First-principles data

Compound & Space group & System & measured & Functional & Remark & Result \\
\hline
Mg4NbPd5 & P4/mmm & neutral Nb vacancy, 40-atom cell, from the pure elements & - & PET-OMat-S (machine-learned potential) & - & formation enthalpy 1.8 eV \\
CaY$_2$Ag$_6$ & P6/mmm, hexagonal & (10-10) surface, film thickness 14.0 Å & - & DFT-r2SCAN & - & electronic DOS in a window of about ±0.2 eV centered on the Fermi energy 0.689 states/eV per atom \\
Al$_3$In$_5$P$_2$Sb$_6$ & Pm, monoclinic & - & - & DFT-r2SCAN & - & volume per atom 30 Å3/atom \\
Li4WO5 & P-1 & Co substituting for Li (site 2 of 5), 1 in 16 & undoped Li4WO5 (P-1): band gap = 4.12 eV (powder, UV-Vis diffuse reflectance) & DFT-HSE06 & doubtful & computed widest DOS gap near the Fermi level E$_F$ 1.679 eV \\
AcZnAsO & P4/nmm, tetragonal & (100) surface, film thickness 8.3 Å & - & HSEsol & doubtful: it includes the strain energy of another functional's geometry & surface energy σ 0.9 J/m² \\
K$_5$CuBi$_2$ & R-3m, rhombohedral & - & - & PET-OMat-S (machine-learned potential) & - & B$_0$ 14 GPa \\
HgIn$_4$P$_4$S & R3m, rhombohedral & (11-20) surface, film thickness 4.2 Å & - & DFT-HSE06 & - & surface energy σ 0.4 J/m² \\
MgLaCuZn & F-43m, cubic & - & - & DFT (LDA) & doubtful: it includes the strain energy of another functional's geometry & heat of formation -0.2 eV atom⁻¹ \\
La5Ag4Cu & P4/mmm & (110) surface, 10.4 Å film & - & DFT-r2SCAN & - & electronic DOS in a window of about ±0.2 eV centered on the Fermi energy 0.992 states/eV per atom \\
Ag$_4$TeO$_4$S & P2$_1$3, cubic & Mn at the Ag position (6-fold site), substitution level 1/16 & - & DFT-r2SCAN & - & lattice constant a 8.770 Å; average nearest-neighbor distance at the doped site 2.064 Å; per-atom volume change ΔV/V$_0$ 1.041 % \\
ZrI2 & - & neutral I vacancy (site 2 of 2) in a sheet, 36-atom cell & - & DFT-PBEsol & - & ionization energy 3.8 eV \\
Ag & - & - & volume = 17.05 Å³/atom (293 K, diffraction) & DFT-r2SCAN & - & volume per atom 17 Å3/atom \\
LiMgCl2Br & P21/m & (100) surface, 12.5 Å film & - & HISS+SOC & - & ionization energy 8.4 eV \\
Pd5Sn & R32 & - & - & DFT-PBEsol & - & electronic DOS in a window of about ±0.2 eV centered on the Fermi energy 0.634 states/eV per atom; G$_{VRH}$ 51.45 GPa; VRH Young's modulus 141.5 GPa; elastic tensor component C$_{11}$ 271.3 GPa; elastic tensor component C$_{12}$ 167.4 GPa; elastic tensor component C$_{13}$ 131.8 GPa \\
SrLa$_2$SnO$_6$ & R-3, rhombohedral & K at the Sr position, substitution level 1/4 & - & DFT-r2SCAN & - & lattice constant a 6.138 Å; c 14.51 Å; avg. dopant–NN distance (6 neighbors) 2.557 Å; per-atom volume change ΔV/V$_0$ 0.936 % \\
AgCuZnGeTe$_4$ & I-4, tetragonal & Au at the Ag position, substitution level 1/4 & - & optPBE-vdW & - & electronic DOS in a window of about ±0.4 eV centered on the Fermi energy 0.266 states/eV per atom \\
Y$_3$NiIn$_2$Ga$_3$ & P31m, trigonal & - & - & DFT-r2SCAN & - & electronic DOS in a window of about ±0.4 eV centered on the Fermi energy 0.368 states/eV per atom \\
LaNi$_2$Si$_2$ & P4/nmm, tetragonal & neutral Si antisite on the Ni site (4-fold site), 30 atoms per supercell & - & DFT-r2SCAN & - & electronic DOS in a window of about ±0.4 eV centered on the Fermi energy 0.493 states/eV per atom \\
HfTiSi$_2$O$_8$ & Pm, monoclinic & - & - & DFT-HSE06 & - & computed widest DOS gap near the Fermi level E$_F$ 3.573 eV; computed E$_{LUMO}$ − E$_{HOMO}$ 3.573 eV \\
Y$_3$PAs$_2$ & C2/m, monoclinic & - & - & DFT-HSE06 & - & volume per atom 24 Å3/atom \\
AgBiF$_4$ & I4$_1$md, tetragonal & Sn at the Bi position, substitution level 1/4 & - & AM05 & - & computed E$_{LUMO}$ − E$_{HOMO}$ 0.000 eV \\
Hg$_2$Zn$_2$S$_3$Se & Pm, monoclinic & neutral Hg antisite on the Zn site (next to 2 S and 2 Se), 32 atoms per supercell & - & revPBE0 & - & computed widest DOS gap near the Fermi level E$_F$ 2.017 eV; computed E$_{LUMO}$ − E$_{HOMO}$ 2.017 eV \\
KBr$_3$ & R-3m, rhombohedral & Te at the Br position (2-fold site), substitution level 1/24 & - & r2SCAN+rVV10 & - & net μ$_{spin}$ per cell 1 μB; largest local magnetic moment (spin contribution) 0.511 μB \\
HfZrSn2Se8 & P-3m1 & As substituting for Se (site 2 of 4), 1 in 24 & - & PET-OMat-S+D3(BJ) (machine-learned potential) & - & energy of substitution 1.5 eV \\